First-principles data

As measured, In2O3 (Ia-3) has an electron affinity of 4.5 eV. According to HSE06@PBE, the In2O3(100) surface [C2/m, monoclinic] (film 11.6 angstroms in thickness) has an electron affinity χ of 5.37 eV.
At the PBEsol level, a Cd_i[0] center in CdHgSSe [R3m, rhombohedral] (28-atom simulation cell) shows a largest displacement of a host atom of 1.190 Å.
At the LDA level, the (100) surface of Cd4ZnS3Se2 [Imm2] (4.1 Å film) shows a theoretical E_g (direct) of 2.147 eV.
At the SCAN level, ordered TiTe0.25S0.75 [P-6m2, hexagonal] shows a density of electronic states g(E) within roughly 0.4 eV on either side of the Fermi level of 0.651 states/eV per atom.
Measurements on CdTe (F-43m) find an ionisation energy of 5.8 eV. According to PBE, the wurtzite CdTe(10-10) surface [P63mc, hexagonal] (film 12.1 angstroms in thickness) has an IP of 5.31 eV.
According to PBE+D3, a Ga_Ge center in GeSSe [Cc, monoclinic] (12.5% Ga-doped) (remark: doubtful: the moment doesn't fit the electron count, so bands are partly filled on this k-mesh) has a total spin moment per cell of 0.871 μ_B and a largest atomic spin magnetic moment of 0.183 μ_B.
At the PBE+D3 level, the wurtzite AlP(10-10) surface [P63mc, hexagonal] (film 6.7 angstroms in thickness) (remark: doubtful: it includes the strain energy of another functional's geometry) shows a γ_surf of 0.98 J/m^2.
According to vdW-DF-cx, the ZrGa3(100) surface [I4/mmm, tetragonal] (film 7.7 angstroms in thickness) has an electron work function of 4.30 eV.
According to WC, the NiAs-type PtSn(10-10) surface (film 3.6 angstroms in thickness) has an electron work function of 4.51 eV.
According to PBEsol, the CoPdNi(11-20) surface [P3m1, trigonal] (film 5.2 angstroms in thickness) has a γ_surf of 2.17 J/m^2.
At the PBE level, the ordered Ga0.5Al0.5Sb(11-20) surface [R3m, rhombohedral] (film 8.8 angstroms in thickness) shows an electron affinity χ of 3.96 eV.
According to LDA, the CoNiB(010) surface [Ima2, orthorhombic] (film 9.9 angstroms in thickness) has an electron work function of 4.21 eV.
According to PBE, Nb3CN2 [P-6m2, hexagonal] has a formation energy of -0.88 eV per atom.
At the PBEsol level, Sn3PtSe4S4 [C2/m, monoclinic] shows a crystal density of 5.693 g/cm³, an average nearest-neighbor distance of 2.509 Å, an a-axis length of 12.62 Å, a cell length b of 7.642 Å, a lattice parameter c of 7.302 Å and a conventional unit cell angle β of 124.4 degrees.
According to PBEsol, a F_O center in K2TaSbO6 [Fm-3m, cubic] (substituted fraction x = 1/24) has an a-axis length of 8.018 Å, a mean distance between the dopant and its 2 nearest neighbours of 2.122 Å and a per-atom volume change ΔV/V_0 of 2.531 %.
At the r2SCAN+rVV10 level, the IrNi3(11-20) surface [R-3m, rhombohedral] (film 6.5 angstroms in thickness) shows a magnetic moment per atom of 0.80 Bohr magnetons per atom.
According to LDA, an ultrathin sheet of ZrTiSe2Te2 [Pm, monoclinic] (2 layers thick) (remark: doubtful) has an electron work function of 5.13 eV.
According to rigid-ion Morse (force field), BaSrZr2O6 [I-42m, tetragonal] has a bulk modulus B_0 of 158 GPa.
Experimentally, LiBr (Fm-3m) has a static permittivity of 13.25. According to RPBE+D3, rock-salt LiBr [Fm-3m] has an ε(0) of 20.0.
According to PBE, B6P5N [P31m, trigonal] has a formation energy of -0.37 eV per atom.
According to rVV10, ordered W0.5Mo0.5O3 [Pm, monoclinic] has an a-axis length of 3.876 Å, a cell length b of 3.746 Å, a lattice parameter c of 7.289 Å, a crystal density of 6.063 g/cm³, an average nearest-neighbor distance of 1.791 Å and an average distance d_avg from Mo to the 5 nearest atoms of 1.908 Å.
At the PBE+D3(BJ) level, a N_S center in InGaSSe [P-6m2, hexagonal] (substituted fraction x = 1/8) (remark: doubtful: the moment doesn't fit the electron count, so bands are partly filled on this k-mesh) shows a total spin moment per cell of 0.557 μ_B and a largest atomic spin magnetic moment of 0.093 μ_B.
Measurements on PtTe2 (1T, P-3m1) find a work function of 4.65 eV (single crystal, (001) face, ultraviolet photoelectron spectroscopy). According to LDA, the 1T-PtTe2(11-20) surface (film 6.1 angstroms in thickness) has an electron work function of 5.15 eV.
At the PBE+D3(BJ) level, Bi2Sb2Se3S3 [Cm, monoclinic] shows a formation energy of -0.38 eV per atom.